Simulation summary

* TiMoCo6 [P4/mmm], on the lattice of TiMoRu6: DFT (PBEsol) (remark: doubtful) electronic density of states near the Fermi level (within about 0.2 eV) 1.082 states/eV per atom, spin polarisation of the electronic states near the Fermi level -85.17 %, largest local magnetic moment (spin contribution) 1.047 μB
* CaGaH5 [P21], +2% biaxial strain in the (001) plane: r2SCAN meta-GGA energy difference ΔE with respect to the unstrained lattice 2.018 meV per atom, average in-plane stress (tensile positive) 1.492 GPa
* cristobalite-type AlPO4 [I-4, No. 82], -2% biaxial strain in the (001) plane: PET-OMat-S (machine-learned potential) cell volume per atom 15.6 A^3/atom; vs experimental value: unstrained AlPO4 (P3121): volume 12.89 Å³/atom (diffraction)
* GaPdBa2 [R3m, No. 160]: WC electronic density of states near the Fermi level (within about 0.2 eV) 1.051 states/eV per atom, average Fermi velocity 2.970 10⁵ m/s
* AlPtNiZn [I-4m2]: PET-OMat-S (machine-learned potential) (remark: without LO-TO splitting) top zone-centre optical mode 282 cm^-1
* Al3PtHf3Si2 [P-62m, No. 189]: MACE-MPA-0 (machine-learned potential) cell volume per atom 16.8 A^3/atom
* ordered GaP0.25As0.75 [P-4m2, No. 115]: HSE06 hybrid DFT calculated band gap 1.72 eV; vs experimental value: GaP0.25As0.75 (alloy, F-43m): band gap 1.72 eV (film, photoluminescence)
* CdSiN2 [I-42d], +2.4% biaxial strain in the (001) plane: r2SCAN meta-GGA lowest optical phonon frequency at Γ (imaginary shown as negative) 120.2 cm^-1, mean high-frequency relative permittivity 5.455, polarization-averaged long-wavelength refractive index 2.336, ne − no -0.068
* Au2ZnSnTe4 [I-4]: r2SCAN meta-GGA (remark: without LO-TO splitting) top zone-centre optical mode 177 cm^-1
* K2Fr2OBr2 [I4/mmm, No. 139]: PBE0-1/3 calculated band gap 3.55 eV
* Sn2GeC9 [P3m1, No. 156]: HSE06 hybrid DFT ΔHf 1.04 eV per atom
* PtCo2NiGe2 [Pmm2]: PBEsol+SOC magnetization M 0.22 Bohr magnetons per atom
* Ge13C [I-4m2, No. 119], -1% biaxial strain in the (001) plane: PET-OMAD-S (machine-learned potential) cell volume per atom 20.7 A^3/atom
* SnAg2TeO6 [R3, No. 146]: r2SCAN meta-GGA me* 0.25 m₀
* BaGaAlSe4 [P4/nbm], -1.5% biaxial strain in the (001) plane: HSE06+BSE refractive index at 589 nm including excitonic effects 2.623
* Co4GaAlSn2 [Pmmm]: DFT (PBEsol) magnetization M 0.31 Bohr magnetons per atom
* InZnSrSi2 [Imm2, No. 44]: r2SCAN meta-GGA calculated density 4.988 g/cm^3, average distance from each atom to its closest neighbor 2.703 angstrom, a-axis lattice constant 4.505 angstrom, b-axis lattice constant 4.630 angstrom, c-axis length 10.34 angstrom, mean distance between the Si site and its first-shell neighbors 2.642 angstrom
* MgSiSb2 [Cm]: r2SCAN meta-GGA calculated band gap 0.00 eV
* Al3Ni2Ti [P4/mmm, No. 123]: sX-LDA electronic density of states near the Fermi level (within about 0.2 eV) 0.329 states/eV per atom
* Al2InS3 [C2/m, No. 12]: HSE06+D3(BJ) me* 0.56 m₀
* IrTiSi2 [Pmc21, No. 26]: DFT (PBEsol) bulk modulus K 188 GPa
* Zn4BeSe3Te2 [Imm2, No. 44]: r2SCAN+SOC me* 0.15 m₀
* CrB-type YGe, +1.2% shear strain between [010] and [100]: r2SCAN+D3(BJ)+SOC electronic density of states near the Fermi level (within about 0.2 eV) 0.449 states/eV per atom, average Fermi velocity 5.014 10⁵ m/s, energy difference ΔE with respect to the unstrained lattice 0.580 meV per atom, shear stress τ 0.687 GPa
* CuAu3La2 [Pmm2, No. 25]: DFT (PBEsol) (remark: without LO-TO splitting) top zone-centre optical mode 189 cm^-1
* Sn2CdPb2S5 [R-3m, No. 166]: vdW-DF3-opt1 (remark: doubtful: it includes the strain energy of another functional's geometry) ΔHf -0.61 eV per atom
* Al4P2AsSb [P-42m]: r2SCAN meta-GGA calculated density 3.289 g/cm^3, average distance from each atom to its closest neighbor 2.441 angstrom, a-axis lattice constant 5.696 angstrom, c-axis length 5.704 angstrom, avg. NN distance at the Al site (4 neighbors) 2.470 angstrom
* beta-Mg2Si, at 6 GPa: HSE12s calculated band gap 0.38 eV; vs experimental value: Mg2Si (Fm-3m) at ambient pressure: band gap 0.78 eV (optical indirect gap)
* AlScYN3 [P3m1, No. 156], +1.6% uniaxial strain along [1-100], other dimensions held: PET-OMAD-S (machine-learned potential) energy difference ΔE with respect to the unstrained lattice 3.097 meV per atom, σ (uniaxial, tension positive) 5.466 GPa
* Ag3ScCl6 [R-3]: HSE06+BSE exciton binding energy (lowest direct state) 0.664 eV, EX (lowest bright state) 3.814 eV, refractive index at 589 nm including excitonic effects 2.174
* AlMgIr2 [P4/mmm, No. 123]: HSE03 elastic constant C13 121.9 GPa, elastic constant C33 309.8 GPa, elastic constant C44 128.2 GPa, polycrystalline Poisson's ratio ν (Hill average) 0.247, longitudinal sound speed in the polycrystalline material 5.247 km/s, transverse acoustic velocity vT in polycrystalline form 3.041 km/s
* ordered Hf0.2Zr0.8 [Immm, No. 71], +1% biaxial strain in the (010) plane: r2SCAN meta-GGA maximum distance from Zr to its first-shell neighbors 3.352 angstrom, out-of-plane strain ε⊥ for the (010) orientation -0.628 %
* Mg3Sr2O5 [Immm, No. 71]: rigid-ion Morse (force field) lowest optical phonon frequency at Γ (imaginary shown as negative) 59.87 cm^-1